Calculated properties

compound  space group  case  functional  result  experiment
clausthalite (PbSe)  -  -  GGA-PBEsol  length of lattice vector a 6.104 Å; volumetric mass density 8.360 g/cm^3; average nearest-neighbor distance 3.052 Å; shortest bond length from Se to its first coordination sphere 3.052 Å; maximum first-shell bond length around selenium 3.052 Å  a = 6.13 Å (powder X-ray diffraction), density = 8.15 g/cm³ (cubic)
GeSSe  Cc  -  GGA-PBE  length of lattice vector a 8.356 Å; cell length b 8.415 Å; unit-cell edge length c 6.168 Å; volumetric mass density 3.705 g/cm^3; average nearest-neighbor distance 2.306 Å; β angle of the conventional unit cell 130.6 degrees  GeSSe (β): density = 3.6 g/cm³ (after shock compression)
GeAsSe  -  atomically thin sheet  GGA-PBEsol  length of lattice vector a 5.034 Å; cell length b 10.18 Å; average nearest-neighbor distance 2.398 Å; out-of-plane distance between the outermost atoms 3.406 Å; shortest bond length from Se to its first coordination sphere 2.365 Å; maximum first-shell bond length around selenium 2.385 Å  -
HfSn3Se8  I-42m  ε_biax = -1.5% in the (001) plane  GGA-PBEsol  length of lattice vector a 6.298 Å; unit-cell edge length c 14.90 Å; volumetric mass density 6.553 g/cm^3; average nearest-neighbor distance 2.619 Å; shortest bond length from Se to its first coordination sphere 2.567 Å; maximum first-shell bond length around selenium 3.080 Å  -
FeCo2Pt  Cm  -  GGA-PBE  length of lattice vector a 8.949 Å; cell length b 5.279 Å; unit-cell edge length c 6.356 Å; volumetric mass density 12.24 g/cm^3; average nearest-neighbor distance 2.537 Å; β angle of the conventional unit cell 91.56 degrees  -
TaNb3C4  Cmmm  ε_biax = -2% in the (001) plane  GGA-PBE  length of lattice vector a 6.209 Å; cell length b 8.787 Å; unit-cell edge length c 3.208 Å; volumetric mass density 9.632 g/cm^3; average nearest-neighbor distance 2.195 Å; shortest bond length from C to its first coordination sphere 2.189 Å  -
Sr2HfZrO6  P4/mmm  at 6 GPa  GGA-PBEsol  length of lattice vector a 5.756 Å; unit-cell edge length c 4.070 Å; volumetric mass density 6.662 g/cm^3; average nearest-neighbor distance 2.199 Å; ⟨dNN⟩ (Zr site, 6-fold coordination) 2.041 Å  -
CuSnZn2O4  C2/m  -  GGA-PBE  length of lattice vector a 11.75 Å; cell length b 3.299 Å; unit-cell edge length c 6.310 Å; volumetric mass density 5.882 g/cm^3; average nearest-neighbor distance 1.956 Å; β angle of the conventional unit cell 119.5 degrees  -
Ni4GeSi3  Pm  +0.5% axial strain in the [100] direction  GGA-PBE  length of lattice vector a 5.276 Å; cell length b 3.364 Å; unit-cell edge length c 5.693 Å; volumetric mass density 6.437 g/cm^3; average nearest-neighbor distance 2.306 Å; shortest bond length from Ge to its first coordination sphere 2.357 Å  -
Sc6InAlN8  Pmmm  -  GGA-PBE  length of lattice vector a 3.183 Å; cell length b 6.340 Å; unit-cell edge length c 9.036 Å; volumetric mass density 4.768 g/cm^3; average nearest-neighbor distance 2.193 Å; shortest bond length from Al to its first coordination sphere 2.178 Å  -
Sn4GeSi3  Pmm2  -1.2% biaxial strain in the (010) plane  r²SCAN  length of lattice vector a 4.191 Å; cell length b 4.306 Å; unit-cell edge length c 11.96 Å; volumetric mass density 4.861 g/cm^3; average nearest-neighbor distance 2.554 Å; shortest bond length from Sn to its first coordination sphere 2.582 Å  -
EuMn2Zn10  Cmcm  -  PBE+U  length of lattice vector a 9.040 Å; cell length b 10.68 Å; unit-cell edge length c 8.873 Å  -
TiSiC2  P3m1  ε_biax = +3% in the (0001) plane  GGA-PBEsol  length of lattice vector a 3.274 Å; unit-cell edge length c 10.37 Å; volumetric mass density 3.451 g/cm^3; average nearest-neighbor distance 1.950 Å; shortest bond length from C to its first coordination sphere 1.894 Å; maximum first-shell bond length around carbon 2.068 Å  -
Y3GaAs4  P3m1  under 8 GPa  GGA-PBE  length of lattice vector a 4.649 Å; unit-cell edge length c 11.18 Å; volumetric mass density 5.048 g/cm^3; average nearest-neighbor distance 2.684 Å; first-shell ⟨d⟩ at the As site 2.714 Å  -
PtS2  -  atomically thin sheet  GGA-PBE  length of lattice vector a 3.573 Å; average nearest-neighbor distance 2.401 Å; out-of-plane distance between the outermost atoms 2.457 Å  -
Ni3Cd3AlAs  Pmm2  -  GGA-PBEsol  length of lattice vector a 3.569 Å; cell length b 8.296 Å; unit-cell edge length c 4.136 Å; volumetric mass density 8.342 g/cm^3; average nearest-neighbor distance 2.578 Å; shortest bond length from Ni to its first coordination sphere 2.504 Å  -
AuAg2Sn  Pmm2  ε_biax = +0.8% in the (010) plane  GGA-PBEsol  length of lattice vector a 3.039 Å; cell length b 9.279 Å; unit-cell edge length c 5.378 Å; volumetric mass density 11.64 g/cm^3; average nearest-neighbor distance 2.868 Å; shortest bond length from Au to its first coordination sphere 2.832 Å  -
NaPt3Al  P6/mmm  +1% axial strain in the [0001] direction  GGA-PBE  length of lattice vector a 5.497 Å; unit-cell edge length c 6.736 Å; volumetric mass density 11.97 g/cm^3; average nearest-neighbor distance 2.631 Å; shortest bond length from Pt to its first coordination sphere 2.505 Å; maximum first-shell bond length around platinum 2.505 Å  -
2H-CaGe2  -  ε_biax = +3% in the (0001) plane  GGA-PBEsol  length of lattice vector a 4.113 Å; unit-cell edge length c 9.831 Å; volumetric mass density 4.273 g/cm^3; average nearest-neighbor distance 2.726 Å; shortest bond length from Ge to its first coordination sphere 2.600 Å; maximum first-shell bond length around germanium 2.600 Å  -
CsCl-type LaHg  -  -  GGA-PBE  length of lattice vector a 3.918 Å; volumetric mass density 9.370 g/cm^3; average nearest-neighbor distance 3.393 Å  a = 3.864 Å (diffraction)
LaYNi2O6  Pmc2_1  -  PBE+U  length of lattice vector a 7.688 Å; cell length b 5.362 Å; unit-cell edge length c 5.553 Å  -
B2 FeCo  Pm-3m  -  GGA-PBEsol  length of lattice vector a 2.799 Å; volumetric mass density 8.690 g/cm^3; average nearest-neighbor distance 2.424 Å  a = 2.86 Å (wairauite), density = 8.23 g/cm³ (wairauite, calculated from X-ray cell)
HfZrSe2Te2  -  atomically thin sheet, uniaxially strained by +1% along a shortest lattice vector  GGA-PBE  length of lattice vector a 3.867 Å; cell length b 6.717 Å; average nearest-neighbor distance 2.765 Å; out-of-plane distance between the outermost atoms 3.726 Å; shortest bond length from Te to its first coordination sphere 2.902 Å; maximum first-shell bond length around tellurium 2.914 Å  -
WMo3S8  Cm  -  PBE+D3(BJ)  length of lattice vector a 12.13 Å; cell length b 3.153 Å; unit-cell edge length c 10.93 Å; volumetric mass density 5.852 g/cm^3; average nearest-neighbor distance 2.399 Å; β angle of the conventional unit cell 98.64 degrees  -